Resistivity at 300 K: calculated and measured

MnNb3S6 (P6322). Calculations give 88 μΩ cm with DFT-PBEsol. In the lab it is 150 μΩ cm (298 K, layered crystal).

Mo2C (Pbcn). Calculations give 34 μΩ cm with DFT-r2SCAN. Experiment gives 57 μΩ cm (orthorhombic) and 71 μΩ cm (orthorhombic).

PdRhO2 (R-3m). Calculations give 10.14 μΩ cm with DFT-PBEsol and 13.51 μΩ cm with DFT-r2SCAN. In the lab it is 10 μΩ cm (in the basal plane, 300 K, ion-beam-patterned bar).

body-centered cubic Mo. Calculations give 5.381 μΩ cm with DFT-r2SCAN, 5.264 μΩ cm with DFT-PBEsol and 5.46 μΩ cm with phonons alone in r²SCAN, at 300 K. In the lab it is 5.17 μΩ cm (273 K), 5 μΩ cm (bulk), 5.4 μΩ cm (bcc, ideal (bulk) value) and 5.2 μΩ cm (293 K).

MnP-type PdSi. Calculations give 15 μΩ cm with DFT-r2SCAN. Experiment gives 20 μΩ cm.

ZrSi2-type HfGe2. Calculations give 25.78 μΩ cm with DFT-r2SCAN, 31 μΩ cm with PBEsol + SOC and 29.16 μΩ cm with the Boltzmann equation for a metal (on r²SCAN's electron-phonon coupling, with PBEsol's spin-orbit correction). Experiment gives 58.7 μΩ cm and 170 μΩ cm (polycrystal, 293 K, four-probe).

Ni3Sn (P63/mmc). Calculations give 11.6 μΩ cm with DFT-r2SCAN, 10.84 μΩ cm with DFT-PBEsol and 11 μΩ cm with PBEsol + SOC. Measurements give 6.5 μΩ cm (single crystal, 300 K, resistivity with current along c).

TiB (Pnma). Calculations give 15.96 μΩ cm with DFT-r2SCAN and 15.22 μΩ cm with DFT-PBEsol. In the lab it is 40 μΩ cm (293 K).